Formula; Symmetry; Case; measured; Functional; Debye temperature from elastic constants [K]
VPtSi; F-43m; fixed VRuSi cell; -; PBEsol; 311.8
L12 FeNi3; -; -; FeNi3 (phase not stated): Debye temperature = 400 K (calorimetric, approximate value, specific heat); r²SCAN; 521.7
MnSnO4; Cmmm; -; -; PBE; 571.1
Ni; Fm-3m; -; Debye temperature = 472 K (single crystal, from elastic constants, from low-temperature single-crystal elastic constants); SCAN; 550.4
AlB2-type YB2; -; -; -; rev-vdW-DF2; 780.6
HfZn2Ge; P4/mmm; -; -; PBEsol; 323.0
Sr2HfTiO6; Amm2; -; -; PBEsol; 514.6
GeSi13; Cm; -; -; MACE-MPA-0 (machine-learned potential); 528.9
LaBiGa2O6; R3; -; -; PBE; 410.0
CdZn4S3Se2; R3m; -; -; PBEsol; 283.8
cubic SrZrO3; Pm-3m; -; -; MACE-MPA-0 (machine-learned potential); 560.0
YGa2N3; P-3m1; -; -; PBE; 490.5
InGaPSb; R3m; -; -; r²SCAN; 284.4
BiAl3O6; R3; -; -; PBE; 569.0
GaAlSb2; R3m; -; -; vdW-DF-C09; 265.2
Ga2PSb; P3m1; -; -; PBEsol; 306.4